Calculated properties

According to GGA-PBEsol, cubic BaTiO3 in Pm-3m has a volume of 12.5 Å³/atom. Experimentally, it has a volume of 12.86 Å³/atom (diffraction).
According to GGA-PBEsol, CdC2N2S2 in C2/c (on the lattice of CaC2N2S2) has an electron effective mass of 0.71 m_e.
According to HSE12s, MgAg2MoSe4 in #82 (remark: not the ground state) has a magnetic moment of 0.25 μB/atom.
At the GLLB-SC level, Sr2Ca2Sb2S in #139 (+4.5% shear strain between [001] and [110]) shows a hole mass (harmonic mean over directions) of 0.421 m_e.
At the GGA-PBEsol level, PbBeS2 in R-3m (at 1.5 GPa) shows a density of states within about 0.2 eV of the Fermi level of 0.101 states/eV per atom.
At the GGA-PBEsol level, Mn3Fe4Co in #10 (at 20 GPa) shows a magnetic moment of 1.43 μB/atom.
At the WC level, Mg2SnGeP4 in #82 shows a volume of 23.4 Å³/atom.
According to MGGAC, Sc2CF2 in #166 has an electron effective mass of 0.69 m_e.